Simulation summary

[r²SCAN] PbSiGe₂ in P1, neutral Pb vacancy (V_Pb) (site 2 of 2), 32-atom supercell, referenced to the pure elements: defect formation energy = 2.04 eV
[PBE] MgZn2-type W₂Ni₃Si, neutral Ni vacancy (V_Ni), 36 atoms per supercell (remark: doubtful): net spin moment of the cell = 1.039 μB
[r²SCAN] Ba2TiPbO6 in P4mm, neutral F interstitial, 30-atom cell, from the pure elements: defect formation energy = -0.35 eV
[PBE] TaTiAl₈ in P2/m, B on the Al site (B_Al) (site 1 of 4), on 1 of 32 sublattice sites: density of states within about 0.4 eV of the Fermi level = 0.531 states/eV per atom
[SevenNet-l3i5 (machine-learned potential)] tausonite (SrTiO₃), F on the O site (F_O), on 1 of 24 sublattice sites: substitution energy = -0.68 eV
[r²SCAN+D3(BJ)] B4 MgO(101̄0) slab, 14.3-Å-thick slab: ionization potential = 5.67 eV [observed: MgO (Fm-3m): ionisation energy 6.7 eV (MIES)]
[PET-MAD-S 1.6+D3(BJ) (machine-learned potential)] CdTiCl₆ in C2: energy of formation = -1.69 eV per atom
[PBEsol] TiNiSi₂ in Pmmm, Ta on the Ti site (Ta_Ti), +1.5% equibiaxial strain parallel to (010), a {110} plane of the underlying tetragonal lattice, Ta doping level 25%: density of states within about 0.4 eV of the Fermi level = 0.504 states/eV per atom
[r²SCAN+rVV10] HfSn₄S₁₀ in C2/m, nanosheet, 2 monolayers (remark: doubtful: the k-mesh, or the interpolation on it, may be too coarse): electron affinity = 5.58 eV
[PBEsol] alpha-Ca: volume = 40.2 Å³ per atom [observed: volume 43.34 Å³/atom (diffraction)]
[PBE] ordered Sn₀.₄Si₀.₆ in Cm, neutral interstitial O atom (Oᵢ), 30 atoms per supercell: density of states within about 0.4 eV of the Fermi level = 0.177 states/eV per atom
[SevenNet-l3i5 (machine-learned potential)] neighborite (NaMgF₃), neutral F vacancy (V_F) (3-fold site), 40-atom supercell, referenced to the pure elements: defect formation energy = 5.57 eV
[PBE] ordered AlAs₀.₅Sb₀.₅ in R3m, Mg on the Al site (Mg_Al) (next to 3 As and 1 Sb), on 1 of 14 sublattice sites: lattice constant a = 4.215 Å, lattice constant c = 21.02 Å, mean distance from the doped site to its 4 nearest neighbours = 2.684 Å, change in volume per atom = 0.562 %
[PBE] RuNiAl2, (110) film, about 10 Å thick, with Ge for the outermost Al: work function = 4.76 eV
[PBEsol] MnS₂(001) slab in Pa3̄, 8.2-Å-thick slab (remark: doubtful): net moment = 0.55 μB per atom
[HSE06@PBE] ordered Si₀.₇₅Ge₀.₂₅(010) slab in Imm2, 12.9 Å layer with hydrogen surface passivation: ionization potential = 4.80 eV
[PBE+D3(BJ)] W4Se7Te in P3m1, I substituting for Se (site 2 of 7), 1 in 21: lattice constant a = 3.308 Å, lattice constant c = 26.00 Å, mean distance from the doped site to its 3 nearest neighbours = 2.760 Å, change in volume per atom = 0.802 %
[PBEsol] Ta4Nb2N3 in C2/m: density of states within about 0.4 eV of the Fermi level = 0.390 states/eV per atom
[r²SCAN+rVV10] Y2ScGaN4 in R3m, (11-20) surface, 6.6 Å film: ionization potential = 3.48 eV
[PBE] Si₃GeSn₂ in P3m1: density of states within about 0.4 eV of the Fermi level = 0.049 states/eV per atom
[HSE06@PBE] CdCl2 in R-3m, sheet, 1 layer: electron affinity = 3.65 eV
[PBEsol] CsKPdF₆ in F4̄3m: shear modulus (Hill average) = 6.76 GPa, Young's modulus (Hill average) = 17.94 GPa, highest zone-centre vibration of the computed cell = 587.1 cm⁻¹, energy of mixing from Cs2PdF6 and K2PdF6 in the Fm-3m structure = 13.13 meV/atom, Poisson's ratio (Hill average) = 0.327, longitudinal speed of sound in a polycrystal = 2.567 km/s
[PBEsol] Ni₃Fe(100) slab in I4/mmm, 3.5-Å-thick slab: density of states within about 0.2 eV of the Fermi level = 1.255 states/eV per atom, spin polarisation near the Fermi level = -68.44 %, largest spin moment on one atom = 3.039 μB
[HSE06] ordered Bi₂Te₁.₅Se₁.₅, nanosheet: calculated widest gap near the Fermi level = 1.350 eV, calculated gap between filled and empty levels = 1.350 eV
[PBEsol] Li₂Ga₂Se₃S(010) slab in Cm, 3.9-Å-thick slab: ionization potential = 6.33 eV
[PBE] SnSiO4 in C2221: mean electron mass = 0.58 electron masses
[PBE] WSiC2 in R3m: bulk modulus = 221 GPa
[PBEsol] Ru₂Pt in R32: density of states within about 0.4 eV of the Fermi level = 1.111 states/eV per atom
[PBE] hexagonal InN(112̄0) slab, 7.2-Å-thick slab: electron affinity = 4.82 eV [observed: InN (P63mc): electron affinity 5.7 eV]
[rSCAN] Al2GaP3 in P3m1, neutral Al interstitial, 24-atom cell, from the pure elements (remark: doubtful: it includes the strain energy of another functional's geometry): defect formation energy = 3.92 eV
[r²SCAN] W₂P₃N in Cm: volume = 14.6 Å³ per atom
[HSE06@PBE] MgSn₃O₄ in I4mm, nanosheet, 2 monolayers (remark: doubtful): electron affinity = 2.44 eV